crystal & space group & case & theory & remark & result & observed \\
\hline
tin zirconium lead oxide Sn$_{2}$ZrPbO$_{6}$ & #99 & - & PBEsol & - & calculated E$_{gap}$ 1.76 eV & - \\
intermetallic Ba$_{2}$PtPdPb$_{4}$ & #38 & - & MS-B86bl & - & calculated E$_{gap}$ 0.00 eV & - \\
iron silicide Fe$_{3}$Si & #225 & +2.4% strain along [001], no Poisson relaxation & PBEsol & - & net spin moment 1.23 μ_B/atom & unstrained Fe3Si (DO3, Fm-3m): saturation moment per atom = 1.2 μB (extrapolated to 0 K) \\
GeIn$_{2}$SnTe$_{4}$ & #10 & - & r2SCAN & - & near-Fermi-level density of states (DOS, window half-width ≈ 0.2 eV) 0.402 states/eV per atom & - \\
Al$_{2}$In$_{3}$PSb$_{4}$ & #5 & - & PBEsol & - & hole effective mass (harmonic mean over directions) 0.086 m_0 & - \\
intermetallic Mo$_{3}$Ir$_{2}$Cu$_{3}$ & #155 & - & PBEsol & - & E$_{form}$ 0.13 eV atom⁻¹ & - \\
MoB & I41/amd & at 2 GPa & r2SCAN & - & calculated E$_{gap}$ 0.00 eV & MoB (α, I41/amd) at ambient pressure: band gap = 0 eV (metallic, no gap) \\
HfFe4Al8 & I4/mmm & - & LDA & - & near-Fermi-level density of states (DOS, window half-width ≈ 0.4 eV) 0.574 states/eV per atom; spin polarisation of the electronic states near the Fermi level -10.09 %; largest single-site spin moment (m$_{max}$) 1.122 μB; magnetocrystalline anisotropy energy (positive for an easy axis) -0.122 meV per atom; magnetocrystalline anisotropy energy density (positive for an easy axis) -1.478 MJ/m³; orbital contribution to the magnetic moment of the most magnetic element 0.030 μB & - \\
Cu$_{2}$Se$_{2}$SnTe & #44 & - & r2SCAN & - & mean atomic volume 25.0 A^3/atom & - \\
intermetallic MgPd$_{4}$Pt$_{4}$ & #139 & - & SCAN & doubtful: it includes the strain energy of another functional's geometry & E$_{form}$ -0.30 eV atom⁻¹ & - \\
C$_{14}$H$_{4}$Se$_{12}$ & #2 & - & rVV10 & - & m$_{e}$* 2.30 m_0 & - \\
NiAs-type TiSe & P63/mmc & at 3 GPa & LDA & - & mean atomic volume 15.7 A^3/atom & TiSe (P63/mmc) at ambient pressure: volume = 17.06 Å³/atom (diffraction) \\